Simulation summary

zinc-blende beryllium monosulfide (space group F-43m); Boltzmann equation in r2SCAN; share of the lattice thermal conductivity that is tunnelling between modes at 300 K by the Boltzmann equation in r2SCAN 0.50 %; ratio of the best direction's lattice thermal conductivity to the worst's at 300 K by the Boltzmann equation in r2SCAN 1.00; lattice thermal conductivity in its worst direction at 300 K by the Boltzmann equation in r2SCAN 149.84 W/(m K); mean width of the phonons, as a share of their frequency, at 300 K by the Boltzmann equation in r2SCAN 0.31 %; mean lattice thermal conductivity in r2SCAN at 300 K 150.0 W/(m K)
Ti-Tc compound TiTc (space group Pm-3m); DFT (r2SCAN); shear modulus 73 GPa; Young's modulus 196 GPa
Fe-Co compound Fe7Co (space group Im-3m); r2SCAN+rVV10; magnetic moment 2.5 μB/atom
La-Ir-In compound La5IrIn2 (space group Pbam); r2SCAN+rVV10; volume 32 Å³/atom
InGaS3 (space group Cmc21); DD-r2SCANH with spin-orbit coupling; excess of the least direct gap over the band gap by DD-r2SCANH 0.14 eV
silver copper indium sulfide AgCuIn10S16 (space group P-4m2); hybrid DFT (HSE06); magnetic moment 0.0 μB/atom
K-Pd-Pb compound KPd2Pb2 (space group C2/m); r2SCAN, for the best-conducting or the mean polarisation; energy of the lowest plasmon for the best-conducting or the mean polarisation 9.06 eV
ordered Mg0.5Cd0.5Se (space group P-4m2); Boltzmann equation in r2SCAN+rVV10; share of the lattice thermal conductivity that is tunnelling between modes at 300 K by the Boltzmann equation in r2SCAN 0.95 %; ratio of the best direction's lattice thermal conductivity to the worst's at 300 K by the Boltzmann equation in r2SCAN 1.20; lattice thermal conductivity in its worst direction at 300 K by the Boltzmann equation in r2SCAN 6.00 W/(m K); mean width of the phonons, as a share of their frequency, at 300 K by the Boltzmann equation in r2SCAN 1.24 %; mean lattice thermal conductivity in r2SCAN with dispersion forces at 300 K 6.8 W/(m K)
β-copper(II) orthovanadate; r2SCAN+U; volume 11 Å³/atom [measured: volume = 11.40 Å³/atom (diffraction)]
Ti5Sn3 (space group P63/mcm), (11-22) surface; DFT (r2SCAN); surface energy 1.6 J/m2
AcGaN (space group R-3m); hybrid DFT (HSE06); calculated band gap 0.0 eV
Ni3RuSi2 (space group P21/m), spin-orbit: if heavy; r2SCAN with the coupling to phonons; Sommerfeld coefficient γ in r2SCAN, with any correction for spin-orbit coupling 12.93 mJ/(mol K²)
strontium calcium uranium nitride SrCa2UN4 (space group Fmm2), (101)-oriented surface; DFT (r2SCAN); surface energy 0.7 J/m2
aluminum titanium oxide Al4TiO8 (space group C2/m); r2SCAN+rVV10; formation energy -3.3 eV/atom
Na2Mg2(SO4)3 (space group P213); DFT (r2SCAN); magnetic moment 0.0 μB/atom
scandium gallium oxide ScGaO3 (space group C2/m), temperature: 300; DFT (r2SCAN); lattice thermal conductivity in its best direction at 300 K by the Boltzmann equation in r2SCAN 32.15 W/(m K); mean lattice thermal conductivity with one isotope of each element at 300 K by the Boltzmann equation in r2SCAN 22.21 W/(m K); share of the heat-carrying phonons' scattering that is by four-phonon collisions at 300 K by the Boltzmann equation in r2SCAN 3.7 %; free path beyond which half of the heat is carried at 300 K by the Boltzmann equation in r2SCAN 61.6 nm; lattice thermal conductivity along a at 300 K by the Boltzmann equation in r2SCAN 15.37 W/(m K); lattice thermal conductivity along b at 300 K by the Boltzmann equation in r2SCAN 32.15 W/(m K)